Relaxed structures from a DFT study of interstitial N in LaAlO3 (R-3c)

They can include metastable forms and reference structures, such as a clean host or a free molecule. Learned potentials proposed many of the starting structures, and made any amorphous part.

A periodic cell (Al40La40NO120, charge -1), relaxed in r2SCAN with forces of up to 0.13 eV/Å left:
201
Lattice="-2.6844 -4.6495 13.1107 8.0532 7.7492 8.7405 -13.4219 1.5498 4.3702" pbc="T T T"
La -5.371 0.003 3.28
O -2.847 -0.011 3.303
La -0.003 -0.007 3.288
O -1.285 2.174 3.265
O 1.387 2.434 3.271
Al -2.686 1.54 4.38
Al -8.051 1.56 4.387
O 2.81 3.127 5.436
O -1.414 0.626 5.459
O -6.772 0.655 5.45
O -9.451 0.926 5.507
O -4.092 0.913 5.49
O 1.267 0.909 5.48
O -7.869 3.113 5.478
La -5.374 3.079 5.469
O -2.517 3.089 5.461
La -0.01 3.084 5.468
Al -2.674 4.632 6.549
Al 2.633 4.676 6.535
Al -10.733 0.002 6.576
Al -5.375 0.012 6.56
Al -0.006 -0.012 6.564
O -6.662 -0.889 7.63
O -1.286 -0.937 7.639
O -0.174 1.539 7.648
O -5.551 1.565 7.64
O -9.344 3.736 7.62
O -3.952 3.733 7.624
O 4.101 4.019 7.612
O -9.342 -0.62 7.683
O -3.971 -0.64 7.672
O -10.915 1.549 7.666
La -2.687 1.529 7.662
La -8.059 1.58 7.674
O 1.425 3.721 7.652
O -6.629 4.044 7.701
O -1.258 4.003 7.655
O 2.506 6.195 7.683
La 5.329 6.224 7.764
Al -10.742 3.112 8.743
Al 0.013 3.083 8.738
Al -2.697 -1.586 8.759
Al -8.083 -1.505 8.752
Al -5.334 3.089 8.771
O -1.442 -2.534 9.812
O -13.265 0 9.837
La -10.749 0.017 9.847
La -5.395 -0.005 9.836
La -0.001 -0.009 9.832
O -7.931 0.064 9.81
O -4.058 2.07 9.77
O -9.478 2.226 9.837
O 1.276 2.175 9.819
O -1.391 2.437 9.846
La -2.609 4.647 9.832
O 0.186 4.633 9.84
La 2.68 4.65 9.829
La -8.034 4.768 9.831
O -1.282 6.854 9.766
O -6.844 -2.315 9.892
O -4.121 -2.156 9.87
O -2.477 -0.047 9.85
O -6.753 2.467 9.87
O 3.946 6.872 9.879
O 1.311 7.121 9.879
O 6.651 7.091 9.867
O -4.975 4.473 9.992
O -3.823 7.013 10.022
Al -5.422 -3.072 10.912
Al -2.678 1.517 10.921
Al 2.679 1.548 10.916
Al -8.06 1.578 10.922
Al 0.03 6.203 10.928
Al -5.171 6.08 11.036
Al 5.364 6.195 10.958
O -3.996 -3.832 11.972
La -2.706 -1.595 11.992
O -0.196 -1.563 12.005
O -10.927 -1.546 12.032
La -8.066 -1.528 12.024
O -9.342 0.644 12.004
O -3.963 0.62 12.014
O 1.402 0.631 12
O -12.019 0.913 12.037
O -6.657 0.878 12.03
O -1.282 0.897 12.026
La -10.729 3.111 12.006
O -8.217 3.09 12.043
La -5.358 3.062 12.024
O -2.844 3.08 12.017
La -0.005 3.085 12.013
O 2.507 3.094 12.015
O -6.589 5.246 12.009
O -1.26 5.289 12.006
O 4.097 5.271 12.015
O 1.428 5.568 12.018
O -5.485 7.693 12.031
La -2.657 7.756 12.042
O -0.156 7.751 12.04
O -5.522 -1.578 12.069
O -3.915 5.538 12.184
Al -10.752 0.002 13.115
Al -5.374 -0.015 13.122
Al -0.024 -0.015 13.098
Al -8.039 4.648 13.098
Al -2.662 4.63 13.146
Al 2.673 4.652 13.105
Al -5.366 9.264 13.103
O -7.901 -3.077 14.201
La -5.38 -3.099 14.212
O -2.559 -3.112 14.175
O -9.477 -0.904 14.195
O -4.113 -0.914 14.212
O -1.436 -0.66 14.2
O -12.163 -0.632 14.228
O -6.793 -0.634 14.228
O -5.211 1.538 14.209
La -2.696 1.532 14.199
O 0.12 1.544 14.175
La 2.649 1.549 14.196
O -10.569 1.551 14.202
La -8.061 1.552 14.193
O -6.78 3.744 14.209
O -1.421 3.727 14.197
O 3.934 3.73 14.19
O -9.468 4.025 14.206
O 1.233 4.039 14.175
O -7.895 6.201 14.203
La -5.361 6.182 14.228
La 0.005 6.219 14.209
O 2.846 6.213 14.196
La 5.363 6.19 14.225
O -4.085 8.384 14.206
O -4.077 3.987 14.266
O -2.476 6.188 14.253
Al -13.451 -1.574 15.292
Al -2.704 -1.564 15.287
Al -8.066 -1.544 15.3
Al -5.376 3.089 15.306
Al -0.035 3.111 15.273
O 1.369 2.486 16.26
O -14.704 -2.48 16.386
O -9.339 -2.455 16.376
O -12.023 -2.187 16.424
O -6.652 -2.2 16.406
La -10.758 -0.009 16.386
O -8.24 -0.002 16.387
La -5.379 -0.004 16.393
O -2.856 -0.007 16.382
La -0.059 0.001 16.385
O -6.657 2.18 16.37
O -1.301 2.195 16.392
O -3.984 2.448 16.416
O -9.332 2.465 16.39
La -8.065 4.645 16.393
O -5.549 4.642 16.411
O 5.162 4.639 16.39
La -2.702 4.651 16.403
O -0.176 4.668 16.403
La 2.654 4.681 16.379
O -3.975 6.834 16.378
O -6.659 7.091 16.427
Al 2.478 1.651 17.399
Al -8.067 1.545 17.451
Al -2.718 1.545 17.492
Al -5.379 6.197 17.504
O 0.966 1.028 18.432
O 2.618 3.311 18.4
O -12.165 0.626 18.538
O -6.789 0.618 18.537
La -13.439 -1.554 18.574
O -1.552 0.611 18.628
O -9.476 0.922 18.583
O -4.15 0.914 18.563
O -7.895 3.095 18.57
La -5.359 3.107 18.574
O -2.564 3.111 18.579
La -0.043 3.175 18.585
O -4.107 5.299 18.56
O -6.784 5.54 18.632
O -1.443 5.578 18.597
Al -10.756 0.014 19.675
Al -8.094 4.639 19.692
Al -2.717 4.667 19.676
La -7.995 1.523 20.605
O -10.971 1.564 20.742
O -4.009 3.761 20.721
O -5.51 1.539 20.752
La -2.693 1.561 20.756
O -9.388 3.73 20.75
O 1.364 3.767 20.754
O -1.314 4.006 20.783
La -5.404 6.165 20.799
O -6.714 3.948 20.85
Al -5.339 3.081 21.887
Al -0.017 3.113 21.867
O -8.834 1.911 22.723
La -8.194 4.475 22.954
O -5.154 4.645 22.951
La -2.681 4.642 22.953
N -10.045 2.461 23.18

A periodic cell (Al16La16NO48, charge -1), relaxed in r2SCAN with forces of up to 0.16 eV/Å left:
81
Lattice="-5.3688 3.0997 8.7405 -5.3688 -3.0997 -8.7405 0 -6.1993 8.7405" pbc="T T T"
La -5.385 -3.102 -5.449
Al -2.841 -1.653 -4.254
O -5.167 -4.663 -3.273
O -6.748 -2.455 -3.284
O -4.083 -2.211 -3.073
Al -5.366 -3.127 -2.139
O -6.642 -4.048 -1.151
La -5.354 -6.204 -1.104
La -8.028 -1.575 -1.097
La -2.657 -1.578 -1.058
O -3.984 -3.81 -0.987
O -5.575 -1.596 -1.003
Al -7.995 -4.643 -0.031
Al -10.717 -0.019 0.005
Al -5.333 -0.006 0.023
O -7.822 -3.062 1.047
O -5.195 -7.746 1.058
O -6.694 -5.532 1.054
La -5.317 -3.121 1.144
O -2.458 -3.11 1.085
O -9.412 -0.884 1.069
O -4.045 -0.931 1.075
O -1.36 -0.661 1.132
O -3.98 -5.362 1.217
O -6.746 -0.579 1.188
Al -5.356 -6.23 2.223
Al -2.662 -1.583 2.204
Al -8.028 -1.538 2.215
O -6.648 -7.171 3.209
O -9.29 -2.484 3.227
O -3.917 -2.534 3.243
La -2.57 -4.795 3.289
O -5.536 -4.666 3.294
La -8 -4.612 3.274
O -6.62 -2.209 3.304
O -1.259 -2.178 3.322
O -2.846 -0.035 3.299
La -5.346 0.079 3.276
O -4.203 -6.945 3.487
O -8.367 -0.146 3.454
Al -10.685 -3.098 4.344
Al -8.014 -7.737 4.351
Al -5.318 -3.109 4.361
O -2.518 -6.231 5.443
O -9.395 -3.989 5.438
La -2.657 -1.581 5.43
O -5.152 -1.547 5.442
O -7.843 -6.195 5.467
La -5.36 -6.196 5.484
O -4.045 -4.004 5.455
O -1.342 -3.8 5.458
O -6.714 -3.743 5.511
La -8.028 -1.586 5.463
O -6.803 0.61 5.471
O -4.068 0.936 5.458
Al -8.013 -4.655 6.538
Al -2.66 -4.689 6.544
Al -5.349 -0.005 6.536
O -9.303 -5.564 7.627
O -3.948 -5.619 7.595
La -5.318 -3.09 7.642
O -2.79 -3.136 7.634
O -6.626 -0.935 7.611
O -3.922 -0.648 7.618
O -6.629 -5.304 7.681
O -1.263 -5.338 7.659
O -8.198 -3.122 7.663
O -5.503 1.529 7.659
Al -7.999 -1.576 8.77
La -8.077 -4.681 9.684
La -2.623 -4.66 9.838
O -5.088 -4.624 9.774
O -6.671 -2.464 9.793
O -3.997 -2.151 9.765
La -5.325 0.015 9.848
Al -5.162 -3.021 10.847
O -7.319 -4.175 11.789
O -3.704 -3.639 11.917
O -5.409 -1.404 11.88
N -6.014 -3.86 12.22
La -5.32 -3.088 14.279

A periodic cell (Al16La16NO48, charge +1), relaxed in r2SCAN with forces of up to 0.17 eV/Å left:
81
Lattice="-5.3688 3.0997 8.7405 -5.3688 -3.0997 -8.7405 0 -6.1993 8.7405" pbc="T T T"
La -5.422 -3.112 -5.472
O -6.647 -2.382 -3.405
O -5.224 -4.673 -3.267
O -4.108 -2.242 -3.259
Al -5.387 -3.1 -2.191
O -6.775 -3.923 -1.187
La -5.371 -6.207 -1.091
La -8.025 -1.558 -1.057
O -5.523 -1.554 -1.087
O -4.066 -3.814 -1.021
La -2.733 -1.538 -0.979
Al -8.039 -4.673 0.037
O -6.646 -5.528 0.933
O -9.372 -0.908 0.97
O -4.018 -0.838 1.035
O -5.223 -7.79 1.116
La -5.369 -3.14 1.077
O -2.548 -3.108 1.092
O -3.979 -5.377 1.168
O -7.832 -3.141 1.184
O -1.317 -0.753 1.161
O -6.691 -0.713 1.17
Al -5.411 -6.186 2.157
Al -2.673 -1.57 2.194
Al -8.063 -1.542 2.206
La -5.273 -0.055 3.08
O -6.83 -6.997 3.156
O -5.59 -4.588 3.206
La -2.688 -4.633 3.25
O -9.437 -2.4 3.206
O -4.061 -2.388 3.192
O -8.305 0.046 3.22
La -8.06 -4.669 3.287
O -2.808 -0.011 3.263
O -4.188 -6.818 3.357
O -1.376 -2.283 3.363
O -6.742 -2.145 3.46
Al -2.885 -7.658 4.175
Al -5.361 -3.097 4.385
Al -0.011 -3.114 4.374
Al -2.698 1.527 4.391
O -3.983 -4.036 5.312
O -6.162 0.429 5.256
O -2.52 -6.159 5.404
O -9.361 -3.947 5.379
O -7.93 -6.208 5.474
La -5.422 -6.193 5.472
O -6.682 -3.823 5.545
La -8.119 -1.644 5.48
La -2.645 -1.575 5.459
O -1.289 -3.815 5.572
O -5.066 -1.674 5.61
N -7.235 1.043 5.55
O -3.836 0.74 5.678
Al -8.052 -4.664 6.558
Al -2.69 -4.655 6.55
Al -5.195 -0.11 6.711
O -4.072 -5.507 7.546
O -6.747 -0.842 7.518
O -9.444 -5.48 7.564
O -8.208 -3.106 7.632
O -2.872 -3.1 7.626
O -5.524 1.539 7.597
O -6.753 -5.365 7.731
O -1.39 -5.364 7.744
La -5.373 -3.131 7.667
O -4.056 -0.721 7.926
Al -5.382 -6.203 8.713
Al -8.039 -1.553 8.722
Al -5.377 3.066 8.732
O -6.638 -2.376 9.713
La -8.076 -4.656 9.779
O -5.217 -4.663 9.825
La -2.671 -4.641 9.822
La -5.379 -0.015 9.889
O -3.93 -2.333 10.003
Al -5.389 -3.126 10.942
O -6.844 -3.939 11.86
O -5.531 -1.574 12.035
O -4.16 -3.892 12.194
La -5.323 -3.03 14.223

A periodic cell (Al16La16NO48, charge +3), relaxed in r2SCAN with forces of up to 0.27 eV/Å left:
81
Lattice="-5.3688 3.0997 8.7405 -5.3688 -3.0997 -8.7405 0 -6.1993 8.7405" pbc="T T T"
La -5.365 -3.099 -5.579
O -4.122 -2.228 -3.451
O -5.509 -4.617 -3.43
O -6.665 -2.374 -2.621
Al -4.989 -3.307 -2.41
O -3.767 -4.019 -1.392
N -6.5 -2.476 -1.19
La -5.323 -6.272 -1.106
La -2.591 -1.548 -1.101
La -8.471 -1.292 -1.052
O -5.241 -1.856 -0.96
O -6.392 -3.838 -0.945
O -4.159 -5.362 0.946
O -8.144 -3.057 1.031
O -2.814 -3.017 0.959
O -6.793 -0.734 1.017
O -5.535 -7.684 1.069
O -9.516 -0.696 1.143
O -1.478 -0.674 1.055
O -6.846 -5.374 1.254
La -5.321 -3.117 1.308
O -4.138 -0.679 1.253
Al -8.059 -1.544 2.136
Al -5.391 -6.192 2.185
Al -2.697 -1.527 2.185
O -3.937 -6.977 3.104
O -1.292 -2.394 3.106
O -6.646 -2.356 3.196
O -5.277 -4.681 3.327
La -2.672 -4.653 3.277
La -8.096 -4.614 3.267
O -3.949 -2.366 3.335
O -9.334 -2.338 3.294
O -7.985 -0.028 3.276
La -5.417 0.025 3.269
O -6.615 -7.051 3.485
O -2.552 -0.032 3.473
Al -5.342 -3.109 4.386
La -7.915 -1.625 5.345
O -8.212 -6.161 5.401
O -2.754 -6.16 5.398
La -5.354 -6.128 5.439
O -6.75 -3.866 5.39
O -1.409 -3.845 5.386
La -2.74 -1.594 5.432
O -5.401 -1.521 5.404
O -4.132 0.877 5.388
O -9.436 -3.777 5.554
O -4.091 -3.834 5.587
O -6.815 0.764 5.554
Al -8.044 -4.631 6.528
Al -2.7 -4.639 6.547
Al -5.372 -0.008 6.531
O -6.671 -5.58 7.49
O -3.86 -0.722 7.487
O -1.341 -5.422 7.552
La -5.389 -3.082 7.648
O -4.005 -5.528 7.698
O -9.445 -5.323 7.705
O -7.89 -3.191 7.726
O -2.573 -3.061 7.686
O -6.545 -0.845 7.737
O -5.469 1.562 7.69
Al -8.03 -1.556 8.709
Al -5.427 -6.133 8.799
Al -0.125 -6.121 8.767
Al -2.771 -1.535 8.8
O -5.517 -4.556 9.736
O -4.181 -2.26 9.721
La -2.734 -4.617 9.784
La -5.409 -0.014 9.848
La -8.059 -4.593 9.853
O -6.84 -2.246 9.998
Al -5.402 -3.076 10.901
O -3.97 -3.904 11.803
O -6.627 -3.907 12.083
O -5.281 -1.588 12.071
Al -2.828 -4.563 13.027
Al -8.056 -4.644 13.069
Al -5.371 0.011 13.071
La -5.463 -3.045 14.151

A periodic cell (Al16La16NO48, charge +3), relaxed in r2SCAN with forces of up to 0.46 eV/Å left:
81
Lattice="-5.3688 3.0997 8.7405 -5.3688 -3.0997 -8.7405 0 -6.1993 8.7405" pbc="T T T"
La -5.287 -3.065 -5.498
O -5.304 -4.607 -3.355
O -4.102 -2.192 -3.31
O -6.78 -2.372 -3.214
Al -5.343 -3.096 -2.191
O -3.902 -3.842 -1.197
La -5.285 -6.199 -1.1
La -7.987 -1.465 -1.105
La -2.694 -1.549 -1.117
O -6.606 -4.016 -1.033
O -5.399 -1.592 -1.037
Al -2.679 -4.635 0
Al -5.339 -0.022 0.009
Al -7.864 -4.549 0.264
O -5.272 -7.712 1.036
O -2.598 -3.052 0.997
O -7.977 -2.975 1.011
O -1.406 -0.658 1.032
O -4.091 -5.278 1.078
La -5.292 -3.059 1.136
O -4.072 -0.813 1.135
O -6.758 -0.639 1.097
O -6.757 -5.537 1.179
O -9.459 -0.8 1.16
Al -2.658 -1.554 2.103
Al -5.347 -6.195 2.188
Al -8.035 -1.544 2.19
O -3.932 -6.931 3.2
La -2.688 -4.678 3.25
O -3.914 -2.439 3.247
O -6.618 -2.308 3.191
O -1.235 -2.266 3.174
La -5.391 -0.01 3.244
O -6.603 -7.105 3.301
O -5.436 -4.683 3.326
La -8.016 -4.645 3.345
O -9.298 -2.471 3.282
O -8.108 -0.047 3.337
O -2.717 -0.005 3.254
Al -8.037 -7.729 4.37
Al -10.705 -3.115 4.363
Al -5.343 -3.089 4.388
La -2.5 -1.466 5.12
O -5.351 -1.449 5.328
O -7.99 -6.167 5.402
La -5.353 -6.212 5.423
O -2.576 -6.192 5.378
La -8.052 -1.542 5.41
O -4.094 -4 5.472
O -9.479 -3.933 5.521
O -6.805 -3.764 5.468
O -1.44 -3.714 5.475
O -6.817 0.763 5.523
O -4.064 0.845 5.485
Al -2.697 -4.747 6.443
Al -5.464 0.029 6.447
Al -8.105 -4.685 6.531
N -3.712 -2.138 7.06
O -9.346 -5.568 7.622
O -6.676 -5.452 7.587
O -1.297 -5.292 7.588
O -3.804 -0.972 7.61
O -6.565 -0.936 7.642
O -3.934 -5.482 7.658
La -5.695 -3.289 7.706
O -8.137 -3.174 7.712
O -2.845 -2.893 7.694
O -5.362 1.427 7.707
Al -10.728 -6.202 8.724
O -5.277 -4.608 9.764
O -4.044 -2.155 9.838
La -8.077 -4.689 9.887
La -2.676 -4.71 9.906
O -6.773 -2.383 9.874
La -5.388 0.018 9.875
Al -5.354 -3.102 10.927
O -6.621 -4.019 12.003
O -3.943 -3.832 11.968
O -5.456 -1.599 12.084
Al -8.041 -4.651 13.094
La -5.364 -3.117 14.17

A periodic cell (Al16La16NO48, charge +3), relaxed in r2SCAN with forces of up to 0.20 eV/Å left:
81
Lattice="-5.3688 3.0997 8.7405 -5.3688 -3.0997 -8.7405 0 -6.1993 8.7405" pbc="T T T"
La -5.398 -3.127 -5.414
O -6.674 -2.358 -3.386
O -5.317 -4.667 -3.23
O -3.99 -2.337 -3.224
Al -5.397 -3.094 -2.197
La -5.302 -6.227 -1.19
O -6.814 -3.85 -1.174
La -8.057 -1.507 -1.129
O -5.435 -1.495 -1.15
La -2.652 -1.52 -1.114
O -4.074 -3.838 -1.01
Al -10.725 -0.015 0.028
O -6.594 -5.562 0.857
La -5.148 -2.9 0.948
O -9.293 -1.079 0.968
O -3.938 -0.783 0.974
O -6.664 -0.859 1.147
O -1.282 -0.799 1.146
O -5.172 -7.904 1.244
O -3.947 -5.511 1.153
O -2.631 -3.134 1.161
O -7.522 -3.546 1.311
N -6.962 -4.737 1.886
Al -5.233 -6.381 2.197
Al -2.673 -1.527 2.2
Al -8.035 -1.454 2.311
O -5.789 -4.529 2.706
O -6.739 -6.953 3.197
O -4.123 -2.314 3.221
O -2.791 0.049 3.22
O -8.234 0.144 3.175
La -2.628 -4.641 3.29
O -9.41 -2.343 3.27
La -5.369 0.051 3.311
O -1.395 -2.24 3.371
O -4.078 -6.749 3.507
O -6.772 -2.089 3.511
La -8.372 -4.693 3.636
Al -2.704 -7.722 4.391
Al -0.065 -3.061 4.396
Al -5.423 -2.968 4.434
O -4.102 -4.076 5.187
O -6.678 0.675 5.347
La -2.684 -1.513 5.411
La -5.394 -6.214 5.527
O -6.718 -3.905 5.455
O -1.382 -3.871 5.469
La -8.08 -1.483 5.532
O -3.986 0.755 5.52
O -2.559 -6.267 5.606
O -8.008 -6.231 5.556
O -9.493 -3.909 5.553
O -5.216 -1.61 5.646
Al -2.719 -4.637 6.544
Al -8.054 -4.649 6.632
Al -5.372 0.021 6.587
O -2.887 -3.008 7.453
O -5.517 1.654 7.549
O -4.089 -5.365 7.608
O -8.09 -3.053 7.601
O -6.765 -0.724 7.631
O -9.399 -5.429 7.692
La -5.419 -3.111 7.67
O -6.741 -5.352 7.759
O -1.375 -5.254 7.804
O -4.087 -0.546 7.873
Al -2.801 -1.586 8.546
Al -5.371 -6.17 8.742
Al -8.041 -1.567 8.758
O -6.644 -2.378 9.746
La -8 -4.647 9.83
O -3.95 -2.369 9.834
O -5.31 -4.71 9.928
La -2.738 -4.696 9.855
La -5.439 0.014 9.863
Al -5.37 -3.101 10.926
O -6.772 -3.825 12.001
O -5.447 -1.494 11.99
O -4.105 -3.818 12.149
Al -2.687 -4.648 13.109
La -5.439 -3.138 14.259

A periodic cell (Al16La16NO48, atomic moments summing to 0.8 μB), relaxed in r2SCAN with forces of up to 0.20 eV/Å left:
81
Lattice="-5.3688 3.0997 8.7405 -5.3688 -3.0997 -8.7405 0 -6.1993 8.7405" pbc="T T T"
La -5.307 -3.093 -5.551
Al -5.345 -6.176 -4.346
O -6.401 -2.957 -3.411
O -5.01 -4.744 -3.194
O -4.082 -2.134 -3.23
N -7.233 -1.98 -3.078
Al -5.199 -3.197 -2.082
La -5.351 -6.214 -1.105
O -6.549 -4.061 -1.057
O -3.831 -3.765 -1.075
La -2.675 -1.52 -1.085
O -5.451 -1.634 -1.019
La -8.113 -1.483 -0.941
Al -8.046 -4.628 -0.025
Al -5.377 -0.008 -0.022
O -5.273 -7.692 1.034
O -7.95 -3.037 1.027
O -4.13 -5.256 1.099
La -5.362 -3.089 1.105
O -2.532 -3.043 1.092
O -4.119 -0.831 1.144
O -6.803 -0.606 1.096
O -1.426 -0.593 1.113
O -6.842 -5.495 1.173
O -9.476 -0.813 1.157
Al -5.393 -6.192 2.19
Al -8.044 -1.538 2.205
Al -2.688 -1.511 2.21
O -3.939 -6.904 3.213
O -6.624 -2.257 3.212
O -6.631 -7.146 3.277
La -8.066 -4.602 3.253
La -2.696 -4.644 3.282
O -9.311 -2.46 3.256
O -3.941 -2.476 3.284
O -1.24 -2.164 3.295
O -8.14 -0.033 3.346
La -5.397 0.018 3.262
O -2.869 0.001 3.331
O -5.48 -4.694 3.353
Al -2.692 -7.737 4.395
Al -5.381 -3.092 4.366
O -8.058 -6.006 5.259
O -4.317 1.042 5.332
O -2.591 -6.117 5.386
O -5.262 -1.477 5.387
La -5.406 -6.18 5.459
O -9.506 -3.976 5.515
O -4.123 -3.919 5.52
O -6.788 -3.686 5.476
O -1.443 -3.699 5.465
La -2.755 -1.611 5.456
La -8.006 -1.541 5.469
O -6.863 0.706 5.584
Al -8.076 -4.637 6.524
Al -5.372 0.043 6.545
Al -2.702 -4.638 6.551
O -6.65 -5.404 7.535
O -3.877 -0.641 7.513
O -3.96 -5.569 7.63
O -1.278 -5.347 7.591
La -5.374 -3.097 7.639
O -9.331 -5.539 7.657
O -8.141 -3.139 7.713
O -2.804 -3.129 7.698
O -6.56 -0.936 7.693
O -5.469 1.526 7.733
Al -0.018 -6.171 8.736
Al -8.026 -1.539 8.77
O -5.315 -4.582 9.717
La -8.058 -4.615 9.844
La -2.697 -4.629 9.796
O -4.175 -2.106 9.758
La -5.394 0.017 9.847
O -6.839 -2.395 9.919
Al -5.399 -3.066 10.89
O -3.959 -3.737 11.809
O -6.618 -4.016 12.035
O -5.5 -1.55 12.051
Al -2.86 -4.523 12.977
La -5.403 -3.04 14.201

A periodic cell (Al40La40NO120, atomic moments summing to 0.8 μB), relaxed in r2SCAN:
201
Lattice="-2.6844 -4.6495 13.1107 8.0532 7.7492 8.7405 -13.4219 1.5498 4.3702" pbc="T T T"
O -2.817 -0.017 3.296
La 0.019 -0.004 3.264
O -1.248 2.177 3.272
O 1.457 2.489 3.309
Al -8.035 1.544 4.369
Al -2.689 1.543 4.354
La -0.06 3.004 5.449
O -7.875 3.101 5.436
O -2.557 3.12 5.418
La -2.678 -1.544 5.459
O -6.778 0.639 5.469
O -1.409 0.693 5.481
O -9.46 0.922 5.463
O -4.094 0.906 5.453
O 1.287 0.91 5.467
La -5.356 3.088 5.458
O 3.097 2.914 5.597
Al -10.724 0.012 6.546
Al -5.356 -0.01 6.547
Al 0.013 -0.009 6.552
Al 2.876 4.523 6.658
O -6.617 -0.933 7.637
O -1.255 -0.917 7.636
O -3.932 -0.652 7.63
O -9.305 -0.647 7.636
La -8.033 1.535 7.647
O -5.497 1.533 7.645
La -2.677 1.545 7.649
O -10.892 1.555 7.635
O -9.284 3.72 7.625
O -6.59 3.997 7.616
O -1.208 4.009 7.565
La 5.404 6.208 7.647
O -0.13 1.528 7.659
O -3.9 3.717 7.656
O 1.505 3.686 7.671
O 4.22 4.003 7.712
O 2.598 6.123 7.685
Al -2.675 -1.553 8.734
Al -5.337 3.088 8.726
Al 0.035 3.097 8.72
Al -10.681 3.08 8.754
O -1.418 -2.449 9.839
O -4.099 -2.183 9.831
O -13.3 0.049 9.792
La -10.74 -0.013 9.823
O -7.839 -0.034 9.826
La -5.351 -0.008 9.824
O -2.513 0.008 9.808
La 0.015 -0.003 9.823
O -9.43 2.065 9.781
O -4.092 2.185 9.836
O -6.759 2.445 9.816
O -1.417 2.479 9.8
La -7.968 4.626 9.826
O -5.191 4.65 9.811
La -2.68 4.644 9.826
La 2.709 4.638 9.844
O 0.154 4.664 9.809
O 1.268 7.115 9.836
O 6.647 7.128 9.835
O 1.259 2.193 9.865
O -1.433 6.866 9.885
O 3.961 6.854 9.859
Al -8.027 1.516 10.908
Al -2.666 1.547 10.905
Al -5.335 6.2 10.921
Al 0.01 6.197 10.95
Al 5.388 6.197 10.928
O -3.932 -3.746 12.012
La -8.049 -1.569 12
O -5.519 -1.57 12.014
La -2.674 -1.557 12.011
O -0.146 -1.558 12.016
La -13.413 -1.542 12.018
O -9.295 0.616 12.019
O -3.925 0.622 12.005
O 1.444 0.619 12.011
O -11.99 0.862 11.994
O -6.612 0.882 11.987
O -1.239 0.905 11.984
La -10.701 3.051 12.011
O -8.177 3.072 12.011
La -5.349 3.081 12.005
O -2.818 3.087 12.012
La 0.016 3.095 12.01
O 2.549 3.083 12.036
O -6.565 5.263 12.036
O -1.227 5.265 12.026
O 4.123 5.275 12.02
O 1.443 5.542 11.999
O -3.888 5.571 11.964
O -5.495 7.742 12.031
O -0.133 7.734 12.04
La 2.699 7.742 12.011
La -2.67 7.757 12.012
O -10.848 -1.585 12.06
Al -10.722 -0.015 13.111
Al -5.365 -0.011 13.092
Al 0.014 -0.004 13.078
Al -8.01 4.631 13.128
Al 2.693 4.648 13.114
Al -2.674 4.654 13.093
O -4.14 4.051 14.14
La -10.733 -3.083 14.208
O -7.918 -3.098 14.151
La -5.361 -3.099 14.189
O -2.503 -3.084 14.203
O -9.471 -0.9 14.226
O -4.103 -0.912 14.195
O -12.152 -0.64 14.2
O -6.792 -0.649 14.183
O -1.409 -0.624 14.197
O -10.581 1.547 14.184
La -8.044 1.533 14.193
La -2.689 1.548 14.165
O -5.239 1.556 14.153
O 0.169 1.553 14.172
La 2.711 1.555 14.191
O -6.804 3.731 14.227
O -1.437 3.742 14.215
O 3.939 3.75 14.22
O -9.467 4.006 14.203
O 1.258 4.017 14.205
O -7.861 6.199 14.218
La -5.356 6.213 14.193
O -2.521 6.219 14.177
La 0.013 6.199 14.203
O 2.847 6.204 14.184
O -4.092 8.405 14.204
Al -8.048 -1.563 15.28
Al -13.416 -1.548 15.291
Al -2.674 -1.533 15.302
Al -10.724 3.09 15.29
Al -5.382 3.112 15.26
Al -0.007 3.094 15.294
O -3.954 2.491 16.225
O -6.625 -2.229 16.344
La 0.076 -0.014 16.259
O -14.673 -2.458 16.386
O -9.302 -2.482 16.373
O -11.985 -2.204 16.371
La -10.72 -0.002 16.385
O -8.179 -0.021 16.393
La -5.391 -0.005 16.369
O -2.876 0.012 16.384
O -6.614 2.18 16.401
O -1.26 2.164 16.372
O -9.299 2.44 16.363
O 1.421 2.433 16.388
La -8.045 4.647 16.385
O -0.155 4.634 16.399
La 2.69 4.633 16.387
O 5.222 4.64 16.4
O -5.503 4.654 16.4
La -2.686 4.688 16.36
O -3.939 6.851 16.38
O -6.615 7.112 16.373
Al -2.846 1.661 17.34
Al -16.088 -3.093 17.481
Al -8.052 1.544 17.479
Al 2.703 1.538 17.492
Al -5.375 6.226 17.478
Al 0.013 6.189 17.479
O -0.999 0.079 18.412
O -4.288 0.996 18.447
O -2.698 3.282 18.404
O -9.496 0.92 18.543
La -13.409 -1.563 18.573
O -12.151 0.63 18.563
O -6.865 0.635 18.633
O 1.341 0.898 18.624
O -7.922 3.114 18.556
La -0.02 3.093 18.567
O 2.867 3.105 18.56
La -5.384 3.152 18.573
O 1.264 5.253 18.568
O -4.143 5.41 18.638
O -6.809 5.576 18.56
O -1.412 5.587 18.583
N -1.814 1.085 18.739
Al -10.707 -0.015 19.649
Al -5.374 0.02 19.643
Al -2.703 4.668 19.644
Al 2.693 4.64 19.657
Al -8.057 4.657 19.664
O 1.435 3.717 20.749
O -1.262 3.92 20.68
O -6.626 4.003 20.732
O -10.854 1.534 20.754
O -5.498 1.538 20.786
La -8.043 1.556 20.75
O -9.309 3.736 20.758
O -3.951 3.753 20.767
La -2.711 1.596 20.895
Al 0.018 3.07 21.833
Al -5.375 3.111 21.854
O -6.788 2.483 22.931
La -8.042 4.65 22.939
O -5.219 4.666 22.927
O -9.437 2.194 22.953
